Computed values

tetragonal RhPd2Sn in P4/mmm, on the lattice of RhNi2Sn / r²SCAN+rVV10 / N(E) within ~0.2 eV of EF: 0.758 states/eV per atom / Fermi-surface average of vF: 3.567 10⁵ m/s
trigonal TaWS2Se2 in P3m1 / rVV10 / E_form: -0.79 eV atom⁻¹
orthorhombic SrCaIr4Ge4 in Cmmm, +0.5% biaxial strain in the (001) plane / optB88-vdW / N(E) within ~0.2 eV of EF: 0.279 states/eV per atom / strain energy Es: 0.650 meV/atom / average in-plane stress (tensile positive): 1.103 GPa
tetragonal Ti2Si in I4/mcm / rSCAN (remark: doubtful: it includes the strain energy of another functional's geometry) / energy per atom referenced to the P-62m structure: 5.89 meV/atom
tetragonal Ta3RhPt2 in P4/mmm / DFT-r2SCAN / phonon-limited basal-plane resistivity at room temperature: 15.44 micro-ohm cm / c-axis ρe-ph at room temperature: 21.46 micro-ohm cm / electron-phonon interaction constant lambda: 0.564 / electronic MFP λe (T = 300 K): 6.269 nm
tetragonal Ra2MgF6 in I4/mmm / PET-MAD-S 1.6 (machine-learned potential) / volume per atom: 16.6 A^3/atom
hexagonal Zr3Ti3Ge2As in P-62m, -1% biaxial strain in the (0001) plane / PET-MAD-S 1.6 (machine-learned potential) (remark: without LO-TO splitting) / highest optical phonon frequency at Γ: 289 1/cm
tetragonal LuTi2Ga4 in I4/mmm, +3.6% uniaxial strain along [001], other dimensions held / DFT-r2SCAN / average nearest-neighbour interatomic distance: 2.694 Å / shortest center-to-vertex distance in the Ga coordination polyhedron: 2.609 Å / longest Ga bond length in the first coordination shell: 2.993 Å
HfAg2 in P4/nmm, at 7.5 GPa / DFT-r2SCAN / volume per atom: 17.8 A^3/atom
tetragonal CuAl2BiSe2 in I-4m2 / M05-2X / theoretical minimum direct band gap: 2.843 eV
trigonal Ge5C in P3m1 / r²SCAN+rVV10 / N(E) within ~0.2 eV of EF: 0.072 states/eV per atom
LuInS2 in R3m, on the lattice of LuInSe2 / DFT-r2SCAN / minimum optical phonon frequency ω_min at the Γ point (imaginary modes negative): 35.25 1/cm
trigonal Cd2HgSe2Te in P3m1 / Stillinger-Weber (force field) / elastic constant C44: 21.08 GPa / ν (Hill average): 0.296 / polycrystalline longitudinal elastic wave velocity vl: 3.436 km s⁻¹ / aggregate shear-wave velocity VS: 1.850 km s⁻¹ / ΘD (elastic): 198.7 K
Cu2SiS3 in Imm2 / MS0 / E_form: -0.42 eV atom⁻¹
cubic Ti7Ge in Pm-3 / MACE-MPA-0 (machine-learned potential) / volume per atom: 16.3 A^3/atom
ZnAlAsO in Pca21 / AK13 / mean high-frequency relative permittivity: 6.445 / n∞ (orientational average): 2.539
MgCd4Te5 in I-4 / DFT-r2SCAN / mean high-frequency relative permittivity: 6.834 / n∞ (orientational average): 2.614
tetragonal W2GaP in P4mm / PET-OMAD-S (machine-learned potential) / VRH shear modulus G: 119.7 GPa / E_Hill: 298.4 GPa / elastic constant C11: 322.4 GPa / elastic constant C12: 166.4 GPa / elastic constant C13: 146.8 GPa / elastic constant C33: 231.9 GPa
rhombohedral Rb3AlGa2Bi3H3 in R3 / HISS+SOC / volume per atom: 27.9 A^3/atom
chalcopyrite ZnSiSb2 / DFT-HSE06 / theoretical E_gap: 1.18 eV
monoclinic Mo2S3Se in Pm / r²SCAN+rVV10 / E_form: -0.99 eV atom⁻¹
monoclinic BaSr2Pb3S6 in C2/m / DFT (LDA) (remark: doubtful: it includes the strain energy of another functional's geometry) / E_form: -1.41 eV atom⁻¹
tetragonal BaCa2PSb in P4mm / DFT-PBEsol / volume per atom: 36.7 A^3/atom
zinc blende SiGe, +3.6% shear strain between [001] and [110] / Tersoff (force field) (remark: without LO-TO splitting) / highest optical phonon frequency at Γ: 455 1/cm; vs expt.: Si0.5Ge0.5 (diamond-type random alloy, Fd-3m): highest zone-centre phonon 490 cm⁻¹ (film, 300 K, Raman scattering)
monoclinic ZnSc2GeN4 in Pm / DFT (LDA) / E_form: -1.21 eV atom⁻¹
chalcopyrite CuGaS2 / DFT-PBEsol / B0: 87 GPa; vs expt.: bulk modulus 94 GPa (chalcopyrite)
tetragonal Cs2SbO3F in I4mm / PBEsol+D3 / minimum optical phonon frequency ω_min at the Γ point (imaginary modes negative): 73.08 1/cm
monoclinic Ge3Sn3C2 in Cm / BLYP / N(E) within ~0.2 eV of EF: 0.126 states/eV per atom
Li4SrSb2 in R-3m / DFT-PBEsol / E_form: -0.79 eV atom⁻¹
monoclinic Ba2Sr2CaO5 in Cm / DFT-r2SCAN / mean high-frequency relative permittivity: 3.715 / n∞ (orientational average): 1.927
MgCO3 in P321, +1% uniaxial strain along [0001] / DFT-r2SCAN / volume per atom: 9.4 A^3/atom; vs expt.: unstrained MgCO3 (R-3c): volume 9.32 Å³/atom (diffraction)
tetragonal Ag2GaBO4 in I-4, +1.5% biaxial strain in the (001) plane, other dimensions held / DFT-r2SCAN (remark: without LO-TO splitting) / highest optical phonon frequency at Γ: 858 1/cm